Simulation summary

Within HSE, BaCdMoWO8 (space group I-4) is found to have a calculated Eg^dir of 4.204 eV.

Within r²SCAN, TiZrSr2O6 (space group P4/mmm) (remark: doubtful) is found to have an average electron effective mass of 0.73 mₑ.

Within GGA-PBEsol, stishovite (SiO2) (space group P42/mnm) is found to have a reciprocal of the direction-averaged inverse hole effective mass of 1.216 mₑ.

B2 InRh was studied in revPBE, where its average volume per atom equals 17.3 Å3/atom. In experiments on it, the volume is 16.32 Å³/atom (diffraction).

Ni12FeMn3 (space group P4/mmm) ((001) plane strained biaxially by +4.5%, remaining dimensions unchanged) was studied in RPBE, where its magnetization M equals 1.28 μB/atom.

Within GGA-PBEsol, RhRu3Mo2W2 (space group Pm) (uniaxial ε_[100] = -3.6%, ε⊥ = 0) is found to have a density of electronic states g(E) within roughly 0.2 eV on either side of the Fermi level of 0.786 states/eV per atom, a strain energy per atom of 31.59 meV atom⁻¹ and a σ_uniaxial (tensile > 0) of -19.66 GPa.

beta-molybdenum digermanide (space group I4/mmm) was studied in MS2, where its density of electronic states g(E) within roughly 0.2 eV on either side of the Fermi level equals 0.162 states/eV per atom and its mean Fermi velocity ⟨vF⟩ equals 4.009 10⁵ m/s.

ordered W0.5Mo0.5S2 (space group P-3m1) (biaxially strained by +1.5% in the (0001) plane) was studied in MACE-MPA-0+D3(BJ) (machine-learned potential), where its strain energy per atom equals 8.163 meV atom⁻¹ and its average in-plane stress (tensile positive) equals 4.717 GPa.

Within PBE+D3(BJ), SnPt2S6 (space group P-31m) (+2% biaxial strain in the (0001) plane) is found to have a lattice strain Δd/d0 of the (0001) planes of -2.861 %.

InTl2SbS4 (space group P-42c) was studied in PW91, where its reciprocal of the direction-averaged inverse hole effective mass equals 0.643 mₑ.

Within r²SCAN+D4, Mg5Zn2O7 (space group C2/m) is found to have a reciprocal of the direction-averaged inverse hole effective mass of 2.091 mₑ.

Mg2BVO6 (space group R3) was studied in GGA-PBEsol, where its average electron effective mass equals 2.85 mₑ.

Within PBE+D3(BJ), AlBN2 (space group P-6m2) is found to have an average volume per atom of 11.1 Å3/atom.

Within PET-OMat-S (machine-learned potential), HFeSe2 (space group Pnnm) (biaxially strained by -1% in the (001) plane) is found to have an average volume per atom of 13.9 Å3/atom.

Within SevenNet-0 (machine-learned potential), Mo2Nb3CN4 (space group Amm2) (biaxially strained by -0.75% in the (001) plane) is found to have a strain energy per atom of 2.277 meV atom⁻¹ and an average in-plane stress (tensile positive) of -4.520 GPa.

Within WC, ScBiO2Te (space group I4mm) is found to have a calculated VBM–CBM gap of 0.51 eV.